First-principles data

evGW0@PBEsol run on Sn4H8N2S2 (space group C2/c) finished: calculated minimum vertical band gap = 3.004 eV
DSH run on COTe (space group R3m) finished: calculated minimum vertical band gap = 5.768 eV
r2SCANh run on sulfur(IV) oxide (space group Fm-3m) finished: calculated minimum vertical band gap = 1.523 eV
HSE06 run on Sr2UMgO6 (space group Fm-3m) finished: calculated minimum vertical band gap = 4.186 eV, harmonic mean of the directional hole effective masses = 2.881 m_0
HSE06+D3(BJ) run on C4H6O (space group C2/c) finished: calculated minimum vertical band gap = 5.240 eV
PBEsol run on Ba2ZnSeO6 (space group R-3m), at the lattice parameters of Ba2ZnTeO6 finished: calculated minimum vertical band gap = 0.676 eV
B3LYP run on ordered Mg0.5Zn0.5PbTe2 (space group Pmm2), at the lattice parameters of MgCd2ZnTe4 (remark: doubtful: the cells may differ in a second way, such as a distortion that only some of them made, so their differences needn't come from the stated change) finished: calculated minimum vertical band gap = 1.211 eV
GW (G₀W₀@HSE06) run on orthorhombic-I zirconium oxide, -0.8% (001) biaxial strain finished: calculated minimum vertical band gap = 5.889 eV; vs measured: unstrained ZrO2 (monoclinic, P21/c): smallest direct gap 5.3 eV (electron energy loss spectroscopy)
HSE06 run on CsHgNO3Cl2 (space group P63/mmc), -0.5% biaxial strain in the (10-10) plane finished: calculated minimum vertical band gap = 4.668 eV, strain energy = 0.163 meV per atom, direction-averaged in-plane stress σip (positive for tension) = -0.076 GPa; vs measured: unstrained CsHgNO3Cl2 (P63/mmc): band gap 3.1 eV
TASK run on ordered Cs0.25K0.25Na0.5MgBi (space group I4mm) finished: calculated minimum vertical band gap = 1.976 eV
r2SCAN run on YSc2Al2N5 (space group C2/m), +1% (001) biaxial strain finished: calculated minimum vertical band gap = 1.582 eV
PBEsol run on Rb2UO4 (space group I4/mmm) finished: calculated minimum vertical band gap = 1.971 eV
DD-PBE0 run on C2HgN2O2 (space group C2/m) finished: calculated minimum vertical band gap = 5.317 eV
HSE06 run on zinc monoxide (space group P3m1) finished: calculated minimum vertical band gap = 2.410 eV, median photon energy hν for optical transitions = 10.11 eV; vs measured: ZnO (adamantine, P63mc): band gap 3.3 eV (300 K)
HSE06 run on NaLiSc2S4 (space group P3m1), -3% biaxial strain in the (0001) plane finished: calculated minimum vertical band gap = 3.375 eV, harmonic mean of the directional hole effective masses = 0.484 m_0, strain energy = 17.77 meV per atom, direction-averaged in-plane stress σip (positive for tension) = -5.061 GPa
HSE06 run on stannite Cu2CdSiTe4, -1.5% (100) biaxial strain finished: calculated minimum vertical band gap = 1.274 eV
TASK run on delafossite ScCuO2 (space group R-3m), +4.5% biaxial strain parallel to (11-20), zero out-of-plane strain finished: calculated minimum vertical band gap = 2.976 eV; vs measured: unstrained ScCuO2 (3-layer polytype, R-3m): optical gap 3.88 eV (powder, UV-vis absorption spectra)
r2SCAN+rVV10 run on BiSnPS6 (space group R3), -1.5% (0001) biaxial strain finished: calculated minimum vertical band gap = 0.987 eV
HSEsol run on MgAl2O4 (space group R3m), -1.2% uniaxial strain along [11-20] finished: calculated minimum vertical band gap = 6.733 eV, strain energy = 1.250 meV per atom, applied uniaxial stress (σ > 0 for tension) = -3.631 GPa
PBEsol run on Bi2TeO6 (space group Cmce), at 3 GPa finished: calculated minimum vertical band gap = 1.398 eV
HSE06 run on ZrMoWO8 (space group Cm), at 12 GPa finished: calculated minimum vertical band gap = 4.580 eV
HSE06 run on yttrium orthotantalate (space group Cmc21), uniaxial strain ∥ [001]: +3% finished: calculated minimum vertical band gap = 5.258 eV; vs measured: unstrained YTaO4 (C2/c): band gap 5.0 eV (transmittance)
PBEsol run on BaSiSe3 (space group C2/m) finished: calculated minimum vertical band gap = 2.092 eV
r2SCAN run on Ca2Ga2O5 (space group Ima2), +2% (001) biaxial strain finished: calculated minimum vertical band gap = 2.507 eV